Calculated properties

compound  symmetry  case  functional  remark  result  experiment
TaMg₂N₃  No. 36  -  HSE  -  calculated band gap 4.15 eV  -
CrHf₂₄Ge₁₅  No. 44  -  r²SCAN  -  largest atomic moment 2.78 μB; magnetisation 0.04 T; size of the spin polarisation at Fermi level 2 %; lead of parallel spins over the best other order 7 meV per magnetic atom  -
Sn₁₆PbCd₇Be₈P₃₂(211) surface  No. 81  -  r²SCAN  -  surface energy 0.79 J/m2  -
InTlS₂-III  -  gap: HSE06, wavelength: 589, thickness: 500  r2SCAN+rVV10 with independent particles and HSE06's gap, at long wavelengths  -  long-wave refractive index by independent particles 2.95; long-wave birefringence by independent particles 0.290  InTlS2 (C2/c): refractive index 2.58 (at 1100 nm, in the basal plane, 300 K, reflection and transmission)
Heusler Co2FeGe  Fm-3m  (110) surface  RPBE  on (110), nearest to Fe  barrier to splitting gaseous H2 in RPBE 0.15 eV; transition-state energy for splitting H2 in RPBE 0.15 eV  -
ZrMgO₃  No. 161  Cr incorporated on the Zr sublattice (Cr_Zr)  r2SCAN, against HSE06's band edges  -  defect's donor level, below the conduction-band bottom 4.37 eV; defect's acceptor level, above the valence-band top 2.63 eV; defect's deepest level, from the nearer band edge 2.63 eV  -
Sc₂PTe(10-17) surface  No. 166  -  r2SCAN+rVV10  -  work function 3.92 eV  -
Sb4Se3S3  Pmc21  interstitial C  the study of a defect in HSE06 (with r2SCAN+rVV10's lattice and size correction)  -  defect's donor level by HSE06, below the conduction-band bottom 0.44 eV; defect's deepest level by HSE06, from the nearer band edge 0.60 eV  -
Cd₂Cu₃O₅(001) surface  No. 65  -  r²SCAN  -  surface energy 0.70 J/m2  -
AgTlSe  No. 62  -  HSE  -  calculated least direct gap 1.22 eV; calculated band gap with spin-orbit coupling 0.91 eV  -
GaCo₂Hf₂  No. 71  -  r²SCAN  -  largest atomic moment 0.96 μB; magnetisation 0.23 T; size of the spin polarisation at Fermi level 26 %; lead of parallel spins over the best other order 18 meV per magnetic atom  -
AlCdAsSe  No. 160  Sb incorporated on the Se sublattice (Sb_Se)  r2SCAN+rVV10, against HSE06's band edges  -  defect's acceptor level, above the valence-band top 0.95 eV; defect's deepest level, from the nearer band edge 0.95 eV  -
CdPb₂O₂Cl₂  No. 12  -  r2SCAN+rVV10  -  net moment 0.00 μB/atom  -
YSbSe₃  No. 62  -  r2SCAN+rVV10  -  net moment 0.00 μB/atom  -
AlTi3N4  Pm-3m  -  r²SCAN  -  net moment 0.00 μB/atom  -
IrNiSi(110) surface  No. 216  spin-restricted  r²SCAN  -  work function 5.05 eV  -